Calculated properties

Formula & Symmetry & Theory & Result & expt. \\
\hline
K2Ag2SiTe4 & Ibam & HSE06 hybrid DFT & computed band gap 1.55 eV & - \\
Co$_{3}$O$_{4}$ & I222 & r²SCAN+U & volume 12.9 Å³ per atom & Co3O4 (Fd-3m): volume 9.43 Å³/atom (301 K, diffraction) \\